First-principles data

We ran hybrid DFT (HSE06) on the (0 0 1) facet of pseudobrookite-type Sc2TiO5 (5.0 Å film) and found that its E_vac − E_CBM is 1.3 eV.
Experimentally, Ca2CuO3 (Immm) has a volume of 12.56 Å³/atom (diffraction). We ran DFT (r2SCAN) on orthorhombic Ca2CuO3 (Immm, No. 71) and found that its volume per atom is 12 Å³/atom.
We ran DFT (PBEsol) on the (1 1 0) facet of monoclinic Ca3IrSn3 (C2/m, No. 12) (8.4 Å film) and found that its work function φ is 2.5 eV.
We ran DFT (r2SCAN) on orthorhombic Sc3Hf (Pmmn, No. 59) and found that its theoretical density is 5.446 g/cc, its average distance from each atom to its closest neighbor is 3.169 angstrom, its lattice parameter a is 5.103 angstrom, its unit-cell edge length b is 6.572 angstrom, its c lattice constant is 5.698 angstrom and its average distance from Hf to its 12 nearest neighbors is 3.230 angstrom.
We ran SevenNet-0 (machine-learned potential) on orthorhombic CsRb2Mg12As9 (Cmmm, No. 65) and found that its formation energy from the elements is -0.6 eV atom⁻¹.
We ran DFT (r2SCAN) on a Va_As^0 center (site 5 of 7) in monoclinic ordered InP0.125As0.875 (Pm, No. 6) (32-atom cell) and found that its calculated energy gap between occupied and unoccupied states is 0.000 eV.
We ran DFT (LDA) on rhombohedral ordered W0.6Mo0.4 (R-3m, No. 166) and found that its electronic density of states near the Fermi level (within about 0.2 eV) is 0.511 states/eV per atom.
When a Va_La^0 center in tetragonal MgLa2Ni4Ge3 (P-4m2, No. 115) (30-atom cell) is calculated with DFT (LDA), the electronic density of states near the Fermi level (within about 0.4 eV) is 0.712 states/eV per atom.